Task: estimate the rev-vdW-DF2, Reuss's bound, as under hydrostatic pressure result for layered LiCoO2 (space group R-3m).
Answer: bulk modulus 149 GPa
Experimentally, LiCoO2 (R-3m) has a bulk modulus of 149 GPa (powder, high-pressure X-ray diffraction).

Task: estimate the r2SCAN+D3 result for orthorhombic Ba2TiGe2O8 (space group Cmm2).
Answer: heat of formation -2.72 eV atom⁻¹

Q: What does SCAN give for Mg2Pb (space group Fm-3m)?
A: The lattice parameter along the a axis is 6.819 Å.
Measurements on it find a = 6.82 Å (fluorite type (C1)).

Task: estimate the DFT-HSE06 result for Ba(N3)2 (space group P21/m).
Answer: calculated E_g (direct) 5.12 eV

Task: estimate the revPBE result for alpha-ThSi2-type LaSi2.
Answer: mean atomic volume 22.1 Å3/atom

Q: What does optB88-vdW give for pyrite-type SiP2 (space group Pa-3)?
A: The mean atomic volume is 16.0 Å3/atom.
Experimentally, SiP2 (Pa-3) has a volume of 15.28 Å³/atom (diffraction).

Q: What does optB88-vdW give for monoclinic KLuW2O8 (space group C2/c)?
A: The heat of formation is -2.81 eV atom⁻¹.

Task: estimate the vdW-DF-cx result for orthorhombic Ca2Ge (space group Pnma).
Answer: heat of formation -0.68 eV atom⁻¹

Task: estimate the PBEsol+U result for corundum-type Cr2O3 (remark: of the electrons alone, at long wavelengths, on the crystal relaxed again in that).
Answer: refractive index (RI) 2.54 and optical birefringence 0.0559
In experiments on it, the refractive index is 2.5 (eskolaite, approximate value).

Q: What does r2SCAN0 give for tetragonal ErPO4 (space group I41/amd)?
A: The lattice parameter along the a axis is 6.804 Å and the c-axis length is 5.945 Å.
In experiments on it, a = 6.863, c = 6.007 Å (zircon).

Task: estimate the r2SCAN+rVV10 result for monoclinic MgGa2S4 (space group C2/c).
Answer: heat of formation -1.09 eV atom⁻¹

Q: What does DFT-HSE06 give for brucite Mg(OH)2 (space group P-3m1) (remark: without LO-TO splitting)?
A: The highest-frequency Γ mode without LO–TO splitting is 3907 1/cm.
Measurements on it find a highest zone-centre phonon of 3698 cm⁻¹ (brucite, powder, FTIR).